First-principles data

* (010) CaNi<sub>2</sub>P<sub>4</sub> surface (Fddd), 6.9 Å film: optPBE-vdW (remark: doubtful: it includes the strain energy of another functional's geometry) surface energy 1.1 J/m²
* Ca<sub>3</sub>LaZn<sub>8</sub> (P3), neutral missing Ca atom (next to 3 Ca, 1 La and 12 Zn), 36-atom cell: r2SCAN+SOC density of states within about 0.4 eV of the Fermi level 0.454 states/eV per atom
* In<sub>4</sub>GaAs<sub>4</sub>Sb (I-4m2): DFT (PBEsol) (remark: without LO-TO splitting) top optical phonon 232 cm⁻¹
* Pt<sub>2</sub>Cu<sub>4</sub>Al (Cm): HSE06 hybrid DFT volume 14 Å³ per atom
* ScAgGa, (100)-oriented film, about 9 Å thick ({11-20} on the underlying hexagonal axes), with Mg for the outermost Ag: DFT (PBEsol) mean distance to the nearest neighbour 2.727 Å, height between the outermost atoms 7.464 Å, distance from a replaced site to the nearest atom of the rest of the film 2.796 Å
* alpha-copper(II) orthovanadate: DFT (PBEsol) (remark: doubtful) calculated widest gap near the Fermi level 1.069 eV [lab value: band gap = 2.18 eV (powder, diffuse reflectance)]
* Al<sub>3</sub>B<sub>3</sub>N<sub>3</sub>Sb<sub>2</sub>P (P31m): vdW-DF3-opt2 energy of formation -0.5 eV per atom
* Y<sub>3</sub>Cu<sub>8</sub>Ga (Cm), Ta incorporated on the Y sublattice (next to 12 Cu, 1 Ga and 3 Y), 1 in 9: HSE06 hybrid DFT density of states within about 0.4 eV of the Fermi level 0.439 states/eV per atom
* (110) NiAu<sub>2</sub> surface (I4/mmm), 10.0 Å film: DFT-LDA density of states within about 0.2 eV of the Fermi level 1.316 states/eV per atom
* RbCaH<sub>2</sub>F (P4/mmm), Sb incorporated on the Ca sublattice, 1 in 6: DFT (PBEsol) (remark: doubtful: it relaxed to a cell whose proportions differ from the given one's by over 8%) calculated widest gap near the Fermi level 1.219 eV, calculated gap between filled and empty levels 0.385 eV
* Ag2Cu5Al5 (P3m1), Ni substituting for Ag (next to 9 Ag and 3 Cu), 1 in 8: r2SCAN meta-GGA lattice constant a 2.774 Å, lattice constant c 25.27 Å, mean distance from the doped site to its 12 nearest neighbours 2.748 Å, change in volume per atom -1.142 %
* LiYbO<sub>2</sub> (lithium ytterbium oxide), (001)-oriented film, about 7 Å thick, with Fe for the outermost Yb: r2SCAN meta-GGA (remark: 4f levels left out) electron affinity 4.5 eV